With LDA, we obtain for the Ca$_3$Ga$_2$Ge$_2$(010) surface (space group Immm, no. 71) (t$_{film}$ = 6.7 Å) (remark: doubtful: it includes the strain energy of another functional's geometry) a γ$_{surf}$ of 1.11 J/m². With r²SCAN, we obtain for the Rh$_5$Sn(010) surface (space group Cmmm, no. 65) (t$_{film}$ = 17.4 Å) a near-Fermi-level density of states (DOS, window half-width ≈ 0.2 eV) of 1.179 states/eV per atom. Calculations on CoPd (space group R-3m, no. 166) with GGA-PBEsol yield a cell length a of 2.637 Å, a c lattice constant of 25.34 Å, a crystal density of 10.80 g/cc, an average nearest-neighbor distance of 2.505 Å and a shortest interatomic distance of 2.401 Å. With HSE06, we obtain for the MgSe$_2$Zr(11-20) surface (space group P6$_3$/mmc, no. 194) (t$_{film}$ = 9.3 Å) an E$_{vac}$ − E$_{CBM}$ of 3.51 eV. With GGA-PBEsol, we obtain for a neutral Ir-on-Zr antisite in Mg3ZrIr4 (space group Im-3m) (32-atom cell, from the pure elements) (remark: doubtful) a ΔE$_f$ of 3.50 eV. With HSE06, we obtain for MgZn4O5 (space group R3m) a theoretical largest gap near E$_F$ of 2.677 eV and a theoretical highest occupied to lowest unoccupied eigenvalue gap of 2.677 eV. As measured, Mg0.2Zn0.8O (wurtzite, P63mc) has a band gap of 3.58 eV (film, 300 K, UV-Vis transmittance and reflectance). Calculations on a Sn$_{As}$ center in As$_2$Na$_2$Ra (space group I4/mmm, no. 139) (1 of 18 replaced) with r2SCAN+D3(BJ)+SOC (remark: doubtful: it includes the strain energy of another functional's geometry) yield a substitution energy E$_{sub}$ of 1.26 eV. With GGA-PBEsol, we obtain for the AlAs$_4$BGa$_2$(11-20) surface (space group R3m, no. 160) (t$_{film}$ = 9.6 Å) an ionisation energy of 5.01 eV. Calculations on the Ca$_6$OSn$_2$(111) surface (space group Fm-3m, no. 225) (t$_{film}$ = 5.6 Å) with HSE06 (remark: doubtful) yield a work function φ of 3.22 eV. Calculations on Fe$_2$Pd$_3$Pt$_3$ (space group Fmmm, no. 69) with SevenNet-l3i5 (machine-learned potential) (remark: not the ground state) yield a Hill-averaged shear modulus G$_H$ of 85.90 GPa, a Hill-averaged Young's modulus of 227.5 GPa, a max. Γ phonon freq. (computed cell) of 239.2 1/cm, an E$_{mix}$ (ref. FePd$_3$ and FePt$_3$, both Pm-3m) of -8.334 meV atom⁻¹, a Poisson's ratio (Voigt–Reuss–Hill average) of 0.324 and an isotropic aggregate V$_P$ of 4.813 km s⁻¹. With rev-vdW-DF2, we obtain for Zr4Pt8S12AsSe11 (space group P3m1) a near-Fermi-level density of states (DOS, window half-width ≈ 0.4 eV) of 0.161 states/eV per atom. Calculations on Al substituting for Ir in Nb3Ir (space group Pm-3n) (1 in 8) with HSE06 yield a near-Fermi-level density of states (DOS, window half-width ≈ 0.4 eV) of 0.525 states/eV per atom. Calculations on the (10-10) surface of Ba2Pt2Al (space group R-3m) (3.8 Å film) with HSE06 (remark: doubtful: the cells may differ in a second way, such as a distortion that only some of them made, so their differences needn't come from the stated change) yield a near-Fermi-level density of states (DOS, window half-width ≈ 0.2 eV) of 0.425 states/eV per atom. Calculations on a neutral Ni$_{Cu}$ center in Al$_2$CuNi$_3$ (space group P4/mmm, no. 123) (relative to the pure elements, supercell of 24 atoms) with LAK (remark: doubtful: it includes the strain energy of another functional's geometry) yield a ΔE$_f$ of 0.23 eV. Calculations on Ge substituting for Al in Sr3TaAl2O9 (space group P-3m1) (1 in 6) with r2SCAN+rVV10 yield a substitution energy E$_{sub}$ of 1.86 eV. With GGA-PBEsol, we obtain for the (001) surface of Sr3Si2As4 (space group C2/c) (6.2 Å film) (remark: doubtful: this method may have relaxed the cell to another structure than the given one) an ionisation energy of 4.25 eV.